Simulation summary

Compound; Space group; System; Functional; Remark; Result; measured
trirutile MgTa2O6(100); -; 4.7-Å-thick slab; GGA-PBEsol; -; "mean distance to the nearest neighbour 1.874 Å; distance between the film's outermost nuclei 4.388 Å; shortest distance between two atoms 1.804 Å"; -
ordered Si0.5Ge0.5; #156; arsenic atom occupying a germanium lattice site (As_Ge) (site 3 of 6), 1-in-18 replacement; r²SCAN; doubtful: it includes the strain energy of another functional's geometry; substitution energy 0.63 eV; -
SnSSe; #11; ultrathin sheet, 2 monolayers; r2SCAN+rVV10; -; ionization potential 6.42 eV; -
Ga4TeSeS2; #156; bismuth atom occupying a selenium lattice site (Bi_Se), 1-in-4 replacement; PBE+D3(BJ); -; substitution energy 2.12 eV; -
Mg2Cl3Br; P-6m2; -; GGA-PBEsol; -; bulk modulus 35 GPa; -
FeB-type ZrSi(010); -; 3.8-Å-thick slab; GGA-PBE; doubtful: it includes the strain energy of another functional's geometry; surface energy 1.89 J/m2; -
Cd2Hg3Se2Te3(010); #8; 9.2-Å-thick slab; PBE+D4; -; electron affinity 4.13 eV; -
LaY(10-10); #166; 6.4-Å-thick slab; GGA-PBE; -; "mean distance to the nearest neighbour 3.406 Å; distance between the film's outermost nuclei 5.768 Å; shortest distance between two atoms 3.335 Å"; -
ordered Ga0.5Al0.5Sb(010); #26; 7.5-Å-thick slab; GGA-PBEsol; -; ionization potential 4.73 eV; -
L21 VFe2Al(110); -; 6.0-Å-thick slab; GGA-PBEsol; doubtful; density of states within about 0.2 eV of the Fermi level 1.173 states/eV per atom; -
Ga2AlAsSb2(010); #44; 8.6-Å-thick slab; HSE; -; electron affinity 3.69 eV; -
TiSi3C4; P3m1; -; PET-OMAD-S+D3(BJ) (machine-learned potential); -; "elastic constant C44 68.34 GPa; Poisson's ratio (Hill average) 0.269; longitudinal speed of sound in a polycrystal 10.02 km/s; transverse speed of sound in a polycrystal 5.636 km/s; elastic Debye temperature 845.2 K"; -
TiTaCo2Si2; Pmn21; -; GGA-PBE; -; density of states within about 0.4 eV of the Fermi level 0.633 states/eV per atom; -
L10 PdZn; -; neutral hydrogen interstitial (H_i), 32-atom supercell; GGA-PBEsol; -; density of states within about 0.4 eV of the Fermi level 0.241 states/eV per atom; -
Cr2SbTe(11-20); #187; 4.0-Å-thick slab; r²SCAN; -; "density of states within about 0.2 eV of the Fermi level 0.357 states/eV per atom; spin polarisation near the Fermi level 100 %; largest spin moment on one atom 3.698 μB"; -
CoCu3(001); #63; 3.5-Å-thick slab; GGA-PBEsol; -; work function 4.82 eV; -
chalcopyrite MgSiN2; I-42d; (110) surface, 8.1 Å film; GGA-PBEsol; -; ionization potential 5.34 eV; -
Zr3Si3N8; Pm; -; GGA-PBE; -; mean distance from Zr to its 4 nearest neighbours 2.058 Å; -
HfNbCN; #160; chlorine atom occupying a carbon lattice site (Cl_C), 1-in-7 replacement; r²SCAN; -; density of states within about 0.4 eV of the Fermi level 0.364 states/eV per atom; -
RhCo(11-20); #166; 7.9-Å-thick slab; PET-OMat-S (machine-learned potential); -; surface energy 2.26 J/m2; -
PtSb2(10-10); #164; 13.8-Å-thick slab; r²SCAN; -; density of states within about 0.2 eV of the Fermi level 0.447 states/eV per atom; -
BN; #187; -; LAK; -; "theoretical widest gap near the Fermi level 5.075 eV; theoretical gap between filled and empty levels 5.075 eV"; optical gap 6.04 eV (deep-UV cryogenic micro-photoluminescence of the exciton)
lonsdaleite (C); -; (10-10) slab, 10.8 Å slab, dangling bonds saturated with H; GGA-PBEsol; -; electron affinity 0.86 eV; -
ScAgS2; R3m; (11-20) surface, 5.5 Å film; GGA-PBEsol; -; surface energy 0.64 J/m2; -
TaNbAsP(100); #44; 8.4-Å-thick slab; GGA-PBEsol; -; surface energy 2.72 J/m2; -
LaScTe3; #156; -; PBE+D3(BJ); -; electron effective mass 1.73 m_e; -
Zr2CSn MAX phase(11-20); -; 6.7-Å-thick slab; r²SCAN; doubtful: it includes the strain energy of another functional's geometry; surface energy 2.01 J/m2; -
fcc Mg(001); -; 15.8-Å-thick slab; PET-OMAD-S (machine-learned potential); -; surface energy 0.74 J/m2; Mg (P63/mmc): mean surface energy 0.79 J/m²
Mo2S3Te; -; sheet; GGA-PBEsol; -; ionization potential 5.35 eV; -
ordered InP0.4As0.6(11-20); #160; 4.2-Å-thick slab; GGA-PBEsol; -; ionization potential 5.22 eV; -
MoTaS4; #187; neutral missing molybdenum atom (v_Mo), 24-atom supercell; PBE+D3(BJ); -; density of states within about 0.4 eV of the Fermi level 0.684 states/eV per atom; -
ordered Mg0.5Zn0.5Se; #156; -; GGA-PBE; -; "lattice constant a 4.146 Å; lattice constant c 6.789 Å; density 4.069 g/cm³; mean distance to the nearest neighbour 2.511 Å; shortest distance between two atoms 2.483 Å"; -